Computed values

Task: estimate the DFT-PBEsol result for Ga6AlAs6Sb (Cm) (+1.6% biaxial strain in the (001) plane, other dimensions held).
Answer: average in-plane normal stress (+ tensile, − compressive) 2.364 GPa

Task: estimate the DFT-PBEsol result for orthorhombic Mg$_{10}$AlAs (Amm2).
Answer: E$_{form}$ -0.03 eV per atom

Q: What does DFT-PBEsol give for cubic TiTaC$_2$ (Fd$\bar{3}$m)?
A: The crystallographic density D$_x$ is 10.02 g cm⁻³, the avg. NN distance r$_{NN}$ is 2.182 angstrom and the lattice parameter a is 8.753 angstrom.

Q: What does GW (G₀W₀@PBE) give for tetragonal Rb$_2$Ca$_2$AsSb (P4mm) (+0.5% isotropic strain within the (001) plane)?
A: The calculated direct band gap is 2.303 eV.

Q: What does GFN1-xTB (tight binding) give for trigonal carborundum (P3m1)?
A: The calculated band gap is 0.00 eV.
In the lab, SiC (6H, P63mc) shows a band gap of 3.05 eV.

Task: estimate the DFT-PBEsol result for hexagonal tungsten silicide (P6/mmm).
Answer: atomic volume 13.7 Å³/atom
Measurements on WSi2 (I4/mmm) find a volume of 13.48 Å³/atom (diffraction).

Q: What does DFT (LDA) give for rock-salt vanadium(III) nitride?
A: The atomic volume is 8.3 Å³/atom.
Experiment gives VN (Fm-3m) a volume of 8.79 Å³/atom (diffraction).

Task: estimate the MACE-MPA-0 (machine-learned potential) result for Sn3S2Se (P-3m1) (on the lattice of Pb3S2Se).
Answer: elastic stiffness constant C$_{44}$ 26.24 GPa, ν$_{VRH}$ 0.263, polycrystalline longitudinal sound velocity 3.578 km/s, shear sound speed (polycrystalline) 2.030 km/s and Θ$_D$ (elastic) 220.6 K

Task: estimate the r2SCAN+SOC result for cubic Ba$_2$ZrSnO$_6$ (Fm$\bar{3}$m) (applied [001]–[110] shear of +3.6%) (remark: doubtful).
Answer: hole eff. mass (directional harmonic avg.) 1.320 m₀

Task: estimate the DFT-PBEsol result for SnTiN2 (R-3m) (at 15 GPa) (remark: doubtful).
Answer: DOS within ~0.2 eV of E$_F$ 0.172 states/eV per atom

Q: What does DFT-PBE give for an ultrathin sheet of TaNbS$_2$Te$_2$ (remark: doubtful)?
A: The work function Φ is 4.78 eV.

Task: estimate the HSE06@PBE result for common salt (+3% uniaxial deformation along [111], cell otherwise fixed).
Answer: calculated direct band gap 6.326 eV
Experimentally, unstrained NaCl (Fm-3m) has a band gap of 8.5 eV.

Task: estimate the DFT-r2SCAN result for cubic molybdic anhydride (Pm$\bar{3}$m) (remark: without LO-TO splitting).
Answer: highest-frequency Γ mode without LO–TO splitting 526 cm^-1
As measured, MoO3 (α, orthorhombic, Pnma) has a highest zone-centre phonon of 995 cm⁻¹ (powder, Raman-active modes only, Raman scattering).

Task: estimate the PET-MAD-S 1.6 (machine-learned potential) result for monoclinic In$_3$AlGaAs$_5$ (Cm) (+0.5% axial strain in the [010] direction).
Answer: ΔE vs. the undeformed cell 0.164 meV atom⁻¹ and stress along the uniaxial loading direction (positive for tension) 0.403 GPa

Q: What does DFT-PBEsol give for trigonal Ru$_2$NiGe$_2$Si (P3m1) (12 GPa)?
A: The atomic volume is 12.3 Å³/atom.

Q: What does DFT-PBE give for In2Ge2O5 (P-3m1) (remark: doubtful: it includes the strain energy of another functional's geometry)?
A: The E$_{form}$ is -0.99 eV per atom.